brucite-type Mn(OH)2: calculated and measured properties

Density: calculated: PBE 3.15 g/cm³ | lab: 3.26 g/cm³; 3.258 g/cm³ (pyrochroite, 291 K, specific gravity); 3.25 g/cm³ (pyrochroite); 3.268 g/cm³ (pyrochroite, calculated from X-ray cell)
Formation energy: calculated: PBE -1.093 eV/atom | lab: -695.4 kJ/mol, or -1.441 eV/atom (formation enthalpy, 298 K, precipitate); -695 kJ/mol, or -1.44 eV/atom (formation enthalpy, 298 K); -163.4 kcal/mol, or -1.417 eV/atom (formation enthalpy, 298 K); -166.8 kcal/mol, or -1.447 eV/atom (formation enthalpy, 298 K)
Volume: calculated: PBE 9.37 Å³/atom | lab: 8.20 Å³/atom (300 K, diffraction)